DFT results

crystal; space group; system; measured; functional; remark; result
Ru₂NiCo; R-3m, #166; -; -; DFT-LDA; -; "N(E) within ~0.2 eV of E_F 1.343 states/eV per atom; average Fermi velocity 3.367 10⁵ m/s; near-E_F spin polarization 2.33 %; max. atomic spin moment m_s 0.728 Bohr magnetons"
SnO; Pmn21; +0.5% uniaxial strain along [001]; unstrained SnO (P4/nmm): volume = 18.13 Å³/atom (296 K, diffraction); PET-OMat-S+D3(BJ) (machine-learned potential); -; volume 18 Å³ per atom
Zr₂Ge₂SeO; P4mm, #99; on the lattice of Zr2Ge2SO; -; DFT (PBE); doubtful; N(E) within ~0.2 eV of E_F 0.098 states/eV per atom
ordered GaSe₀.₅S₀.₅; -; 2D sheet; -; HSE06@PBE; doubtful; conduction band minimum below the vacuum level 3.5 eV
Ti₆C₅N; P-3m1, #164; on the lattice of Zr6C5N; -; DFT (r2SCAN); -; N(E) within ~0.4 eV of E_F 0.225 states/eV per atom
Ba₃Co₂Si₄O₁₄; C2, #5; -; -; PBE+U; -; ΔE_f -2.9 eV/atom
Y₂TaAsO₈; Cm, #8; -1% biaxial strain in the (100) plane; -; DFT (PBE); -; average electron effective mass 1.53 m_0
Sn2S3Se; -; sheet, +3% uniaxial strain along a shortest lattice vector; -; DFT (r2SCAN); -; "cell length a 3.825 Å; b 12.75 Å; average distance from each atom to its closest neighbor 2.574 Å; thickness d from the bottommost to the topmost atom 3.226 Å; smallest first-neighbour distance of selenium 2.686 Å; maximum first-shell bond length around selenium 2.713 Å"
trigonal Te; P3121; -; shear modulus = 16.7 GPa (polycrystal, 298 K), Young's modulus = 41 GPa, C11 = 32.57 GPa (trigonal, single crystal, 298 K), C12 = 9 GPa (single crystal, 293 K, ultrasonic), C13 = 25 GPa (trigonal, adiabatic), C33 = 72.2 GPa (trigonal, single crystal); DFT (PBEsol); doubtful; "isotropic shear modulus μ (Hill approximation) 25.36 GPa; modulus of elasticity (Hill average) 62.49 GPa; second-order elastic constant C11 58.42 GPa; second-order elastic constant C12 13.59 GPa; second-order elastic constant C13 35.12 GPa; second-order elastic constant C33 90.80 GPa"
InGaPAs; R3m; -; -; GFN1-xTB (tight binding); -; lowest zone-center optical phonon frequency (negative if imaginary) 37.42 cm⁻¹
MoO₃; -; 2D sheet; -; DFT (PBEsol); -; conduction band minimum below the vacuum level 6.8 eV
HfSnGe₄Si₂O₁₆; Cm, #8; -3% biaxial strain in the (100) plane; -; PET-OMAD-S (machine-learned potential); -; volume 9 Å³ per atom
CdZnSSe; P3m1, #156; -; Cd0.5Zn0.5S0.5Se0.5 (wurtzite, P63mc): band gap = 2.45 eV (film, 300 K, optical transmission); DFT (PBE); -; calculated E_g^dir 0.719 eV
CoCu; P-6m2, #187; -; -; PW91; -; "N(E) within ~0.2 eV of E_F 0.999 states/eV per atom; average Fermi velocity 3.219 10⁵ m/s; near-E_F spin polarization -66.77 %; max. atomic spin moment m_s 1.674 Bohr magnetons"
PbHfO₂S; Pmm2, #25; -; -; HSE06@PBE; -; calculated E_g^dir 1.993 eV
CuInSe2; P-4m2; at 2 GPa; CuInSe2 (chalcopyrite, I-42d) at ambient pressure: bulk modulus = 53.6 GPa; PET-MAD-S 1.6 (machine-learned potential); -; incompressibility 68 GPa
AgCl; P63mc; -; AgCl (cerargyrite, Fm-3m): density = 5.56 g/cm³ (given as specific gravity); DFT (PBEsol); -; "ρ 4.670 g/cc; average distance from each atom to its closest neighbor 2.543 Å; cell length a 4.198 Å; length of lattice vector c 6.678 Å; average distance from the Cl site to its 4 nearest neighbors 2.549 Å"
Ge₂Sb₂S₅; P-3m1, #164; -; -; rev-vdW-DF2; -; average electron effective mass 0.21 m_0
Pb₃ZrRu₂O₉; Cmmm, #65; -; -; SevenNet-0 (machine-learned potential); without LO-TO splitting; highest optical phonon frequency at Γ 725 cm⁻¹
BaCo₂Ge₂O₇; Cmcm, #63; -; -; PBE+U; -; ΔE_f -2.1 eV/atom
ordered NbS₀.₅Se₁.₅; P-6m2, #187; +1.5% biaxial strain in the (0001) plane; -; PBE+D3(BJ); -; calculated electronic band gap 0.0 eV
HfSSe; P2₁/m, #11; -0.8% uniaxial strain along [001]; -; r2SCAN+rVV10; -; lowest zone-center optical phonon frequency (negative if imaginary) 59.99 cm⁻¹
YSc₄InN₆; Amm2, #38; +2.4% biaxial strain in the (001) plane, other dimensions held; -; vdW-DF-cx; -; calculated electronic band gap 1.0 eV
perovskite KMgF₃; Pm-3m, #221; -; -; LAK; -; ΔE_f -3.7 eV/atom